According to GGA-PBE, Hg2SSe (space group P3m1, no. 156) (fixed Cd2SSe cell) has a calculated E_gap of 0.00 eV.

At the DFT-LDA level, GaInSb2 (space group P3m1, no. 156) (-2% (0001) biaxial strain) shows a calculated E_gap of 0.00 eV. In the lab, unstrained Ga0.5In0.5Sb (alloy, F-43m) shows a band gap of 0.43 eV.

At the PBE+D4 level, NaHF2 (space group R-3m, no. 166) shows a calculated E_gap of 6.88 eV.

At the r2SCAN meta-GGA level, ZrSiO4 (space group C2, no. 5) shows a calculated E_gap of 5.40 eV. As measured, ZrSiO4 (body-centred tetragonal, I41/amd) has a band gap of 6.5 eV (approximate).

According to LAK, CsRb5Au2Ge8 (space group Pmm2) (-2.4% biaxial strain in the (001) plane) has a calculated E_gap of 1.06 eV.

At the DFT-LDA level, defect chalcopyrite ZnIn2Te4 shows a calculated E_gap of 0.86 eV. Experiment gives it a band gap of 1.4 eV (roughly, a direct gap, at an unstated temperature, by optical absorption).

According to mBJ, InI (space group Cmcm, no. 63) (external pressure of 1.5 GPa) has a calculated E_gap of 1.11 eV.

According to GGA-PBE, HfW3S4O4 (space group Cmmm) (-1.5% biaxial strain in the (001) plane) has a calculated E_gap of 0.00 eV.

At the PBEsol0 level, YSc2Ga2N5 (space group Imm2, no. 44) (fixed YSc2In2N5 cell) shows a calculated E_gap of 2.35 eV.

At the PBE+D3(BJ) level, Al2SeS (space group P-6m2, no. 187) shows a calculated E_gap of 1.20 eV.

At the DFT-LDA level, Sn2Si4C5Ge (space group P3m1, no. 156) (-1% (0001) biaxial strain) shows a calculated E_gap of 0.00 eV.

According to GGA-PBE, Ga2Al2SbAs3 (space group R3m) (+4.5% biaxial strain in the (11-20) plane) has a calculated E_gap of 0.00 eV.

According to HSE06@PBE, Cd3ZnS4 (space group Pm, no. 6) (+1% (001) biaxial strain) has a calculated E_gap of 2.19 eV.

According to HSE03, La3Pd3As4 (space group I-43d, no. 220) has a calculated E_gap of 0.00 eV.

At the GGA-PBE level, cubic perovskite BaRuO3 (space group Pm-3m, no. 221) shows a calculated E_gap of 0.00 eV.

At the GGA-PBEsol level, Ga3AlO6 (space group R3, no. 146) (uniaxial [1-100] strain of -2.4%) shows a calculated E_gap of 3.35 eV. Experiment gives Al0.5Ga1.5O3 (alloy, monoclinic beta, C2/m) a band gap of 5.15 eV (film, XPS energy loss onset).

At the DFT-LDA level, MnPdPtNi (space group Pmmm, no. 47) (external pressure of 8 GPa) shows a calculated E_gap of 0.00 eV.

According to HSE06@PBE, Mg6O5S (space group P2/m, no. 10) (uniaxial [010] strain of -1.5%) has a calculated E_gap of 3.05 eV.

According to rev-vdW-DF2, ZrReS2Te2 (space group P-6m2, no. 187) (external pressure of 1 GPa) has a calculated E_gap of 0.00 eV.

According to HSE06 hybrid DFT, rhombohedral BiFeO3 (space group R3c) has a calculated E_gap of 3.35 eV.

At the B3PW91 level, Al3SbAs2 (space group P3m1, no. 156) (-4.5% equibiaxial strain in (0001), other strain components zero) shows a calculated E_gap of 1.36 eV.

At the TPSS level, Pb2FeBiO6 (space group Fm-3m, no. 225) (remark: not the ground state) shows a calculated E_gap of 0.00 eV.

At the PBE0 level, antifluorite Mg2Sn (space group Fm-3m) (at 4.5 GPa) shows a calculated E_gap of 0.95 eV. Experiment gives Mg2Sn (Fm-3m) at ambient pressure a band gap of 0.36 eV.

At the HSE06@PBE level, Sr2ZrSnO6 (space group C2/m) (+1.5% biaxial strain in the (001) plane, other dimensions held) shows a calculated E_gap of 5.29 eV.